{"formula": "Hf4GeC2P", "sg": "P-6m2", "xc": "PBEsol", "volume [Å³ per atom]": 15.2}
{"formula": "FeCo2Pb", "sg": "Fm-3m", "xc": "PET-OMat-S (machine-learned potential)", "volume [Å³ per atom]": 14.2}
{"formula": "NaCl-type boron monoarsenide", "experiment": "BAs (F-43m): volume 13.63 Å³/atom (diffraction)", "xc": "MS-PBEl", "volume [Å³ per atom]": 12.1}
{"formula": "cubic CaMgAgY", "sg": "F-43m", "xc": "r²SCAN", "volume [Å³ per atom]": 26.3}
{"formula": "HfGeO4", "sg": "I-4m2", "experiment": "HfGeO4 (I41/a): volume 10.34 Å³/atom (diffraction)", "xc": "revTPSS", "volume [Å³ per atom]": 12.5}
{"formula": "triclinic RbGaF3", "sg": "P-1", "xc": "vdW-DF2", "volume [Å³ per atom]": 20.0}
{"formula": "monoclinic PbCd5Se6", "sg": "C2/m", "xc": "SevenNet-l3i5 (machine-learned potential)", "volume [Å³ per atom]": 24.7}
{"formula": "tetragonal In2SnS", "sg": "I-42d", "xc": "TPSS", "volume [Å³ per atom]": 31.8}
{"formula": "HfNbZn2", "sg": "Fm-3m", "xc": "rSCAN", "volume [Å³ per atom]": 16.8}
{"formula": "orthorhombic ZnPb2S3", "sg": "Immm", "xc": "HSE06", "volume [Å³ per atom]": 23.2}
{"formula": "tetragonal Pb5Se4Te", "sg": "I4/mmm", "xc": "PBEsol", "volume [Å³ per atom]": 29.5}
{"formula": "orthorhombic Ga5As4P", "sg": "Imm2", "xc": "r2SCAN+D3(BJ)", "volume [Å³ per atom]": 21.9}